| crystal | space group | system | method | remark | result | measured |
|---|---|---|---|---|---|---|
| tin dioxide | P3₂21 | - | GW (G0W0 from PBE) | - | calculated minimum direct band gap 3.215 eV | SnO2 (tetragonal, P42/mnm): band gap = 3.6 eV |
| Ge2SSe | - | sheet, +1% biaxial strain in its plane | PBE+SOC | - | ionization potential (IP) 4.88 eV | - |
| Co4SiGe3 | R3 | +3% biaxial strain in the (0001) plane, other dimensions held | GGA-PBE | - | calculated energy band gap 0.00 eV | - |
| gamma-GaSe | R3m | +1.5% biaxial strain in the (0001) plane | PBEsol0 | - | calculated energy band gap 1.60 eV | unstrained GaSe (R3m): band gap = 2.0 eV |
| Ca₃Ag₃PBi₂ | P-6 | - | LDA | - | volume per atom 22.5 A^3/atom | - |
| Cd₂EuNa | P4/mmm | same cell size and shape as NaEuTl₂ | GGA-PBEsol | doubtful | average band velocity magnitude at EF 3.529 10⁵ m/s; spin polarisation near the Fermi level 6.37 % | - |
| HfFe₂BaO₆ | R3 | ε_biax = -1.2% in the (0001) plane | GGA-PBEsol | - | volume per atom 11.9 A^3/atom | - |
| Ga₅In₃P₈ | Pm | - | GGA-PBEsol | - | hole eff. mass (directional harmonic avg.) 0.218 m_e | - |
| W₃CsCl₉ | P-3 | ε_biax = -0.8% in the (0001) plane | PET-MAD-S 1.6 (machine-learned potential) | - | volume per atom 25.8 A^3/atom | - |
| NbW₃Ta₂C₆ | Cm | - | r²SCAN | - | volume per atom 11.0 A^3/atom | - |
| AlGa₃In₂N₆ | P3m1 | - | GGA-PBEsol | - | enthalpy of formation -0.45 eV atom⁻¹ | - |
| GaBAs₂ | R3m | ε_biax = +3% in the (0001) plane | GGA-PBEsol | - | volume per atom 19.0 A^3/atom | - |
| NiPt₅Ge₃Si | Amm2 | - | GGA-PBE | - | average DOS within approximately ±0.2 eV of the Fermi level 0.409 states/eV per atom | - |
| Ga3AlP2Sb2 | Amm2 | - | GGA-PBE | - | softest optical mode frequency at q = 0 (negative if unstable) 45.55 cm^-1 | - |
| Ga6PAs5 | P3m1 | - | MACE-MPA-0 (machine-learned potential) | - | elastic stiffness constant C44 28.57 GPa | - |
| rock-salt lutetium bismuthide | - | - | MACE-MPA-0 (machine-learned potential) | without LO-TO splitting | ω_max(Γ) 112 cm^-1 | - |